Calculated properties

With MACE-MPA-0 (machine-learned potential), we obtain for ScInO3 in P-3m1 a volume of 12.1 Å³ per atom. Calculations on orthorhombic Ta2NbC3(001) surface in Immm (18.9 Å thick film) with DFT-PBE yield a work function of 4.16 eV. Calculations on triclinic CuC2N2S2 in P-1 with PBE+D3(BJ) (remark: not the ground state; doubtful: the gap is so narrow that the bands may be crossed or inverted) yield a computed band gap of 0.05 eV. In experiments on it, the band gap is 1.3 eV (triclinic chain structure, powder, diffuse reflectance). Calculations on orthorhombic Ag2PdO2(010) surface in Immm (9.1 Å thick film) with DFT-r2SCAN yield a surface energy of 0.93 J/m². With r2SCAN+SOC, we obtain for In substituting for Sn in SnGe9 in R3m (1 in 4) a density of states within about 0.4 eV of the Fermi level of 0.069 states/eV per atom. With DFT-PBE, we obtain for tetragonal ordered AlAs0.5P0.5 in P4/mmm an energy of mixing from AlAs and AlP in the Fm-3m structure of 20.81 meV/atom. With DFT-r2SCAN, we obtain for In substituting for Cd (next to 6 Se) in Cd4Se3S in Pm-3m (25% In) a lattice constant a of 5.668 Å, a mean distance from the doped site to its 6 nearest neighbours of 2.834 Å and a change in volume per atom of 1.668 %. Calculations on a two-dimensional structure of rhombohedral SnBiSbSe4 in R3m (1 ML) with rVV10 yield a mean distance to the nearest neighbour of 2.938 Å, a height between the outermost atoms of 10.64 Å and a lattice constant a of 4.192 Å.